Calculated properties

| Formula | Space group | System | Functional | Remark | Result | measured |
|---|---|---|---|---|---|---|
| Tl6SeI4 | P4/mnc | - | PBE | - | cell parameter a 9.556 Å; unit-cell parameter c 10.002 Å | a = 9.18, c = 9.68 Å |
| fluorite-type SrCl2 | Fm-3m | - | BLYP | - | heat of formation -2.6 eV per atom | formation enthalpy = -828.9 kJ/mol (cubic, 298 K) |
| SrMg3SiN4 | I41/a | - | vdW-DF3-opt2 | - | heat of formation -1.2 eV per atom | - |
| monoclinic Cu2GeS3 | - | - | AM05 | - | c33 143 GPa; c44 30.3 GPa; c66 42.3 GPa | - |
| hcp Mg | - | - | rev-vdW-DF2 | - | bulk elastic modulus 35 GPa | bulk modulus = 34 GPa (polycrystal, 298 K, approximate) |
| vacancy-ordered double perovskite Cs2SnBr6 | Fm-3m | - | r2SCAN+D4 | - | heat of formation -1.4 eV per atom | - |
| chalcopyrite ZnGeP2 | - | - | HSEsol | the highest of several in any direction | longitudinal-optical (LO) phonon frequency at the Brillouin zone center 419 cm⁻¹ | - |
| monoclinic PbCrO4 | - | - | RPBE | it relaxed far from the starting structure | volume per atom 18 Å³ per atom | volume = 14.62 Å³/atom (diffraction) |
| bixbyite In2O3 | Ia-3 | - | HSE06+D3 | - | heat of formation -1.7 eV per atom | formation enthalpy = -926 kJ/mol (bixbyite) |
| Ba4Au3Ge20 | Pm-3n | - | r2SCAN | - | cohesion energy 3.92 eV per atom | - |
| chalcopyrite CuAlSe2 | - | - | r2SCAN | - | calculated direct gap Eg^dir 1.48 eV | band gap = 2.67 eV (295 K) |
| GdCd4O(BO3)3 | Cm | - | PBEsol | - | heat of formation -2.0 eV per atom | - |
| weissbergite (TlSbS2) | P-1 | - | r2SCAN0 | - | calculated direct gap Eg^dir 2.99 eV | smallest direct gap = 1.69 eV (300 K, reflectivity) |
| Ca2CuO3 | Immm | - | PBEsol | - | speed of sound for longitudinal waves 7.01 km s⁻¹; S-wave velocity VS 3.96 km s⁻¹; Debye temp. 559 K | Debye temperature = 513 K (polycrystal, calorimetric, heat capacity fit) |
| Na2ZnSn2S6 | Fdd2 | on the r2SCAN+rVV10 structure | QSGW with the vertex | - | calculated direct gap Eg^dir 3.72 eV | band gap = 2.71 eV (orthorhombic) |
| rock-salt BaO | - | - | r2SCAN | - | TO(Γ) frequency 103 cm⁻¹ | zone-centre TO phonon = 132 cm⁻¹ (cubic) |